Sc₂InAlN₄ (P2/m) by DFT (PBE) => average electron effective mass 0.52 mₑ
Zn4SSe2Te (P3m1), +2.4% biaxial strain in the (0001) plane by r2SCAN meta-GGA => average electron effective mass 0.15 mₑ
AgLiS (Cmcm), +1% equibiaxial strain in (010) by HSE06@PBE => calculated direct gap Eg,dir 2.923 eV
B1 silver fluoride, +1.5% equibiaxial strain in (001) by DFT (PBE) => mean atomic volume 15.9 Å3/atom [experimental value: unstrained AgF (Fm-3m): volume = 14.89 Å³/atom (diffraction)]
SrI2 (Pnma), +0.75% uniaxial strain along [100] by HSE06@PBE => calculated energy band gap 4.70 eV
beta-GaAlO₃ by HSE06@PBE => calculated energy band gap 4.87 eV [experimental value: GaAlO3 (alloy, R-3c): band gap = 6.45 eV (film, XPS energy-loss onset)]
CuAu-ordered GaAlN2 (P-4m2) by PW91 => hole effective mass (harmonic mean over directions) 0.521 mₑ
PtAg2Au3 (P4mm) by PET-OMat-S (machine-learned potential) => isotropic shear modulus μ (Hill approximation) 22.69 GPa, VRH Young's modulus 64.34 GPa, elastic stiffness coefficient c11 171.0 GPa, elastic stiffness coefficient c12 96.72 GPa, elastic stiffness coefficient c13 121.4 GPa, elastic stiffness coefficient c33 147.3 GPa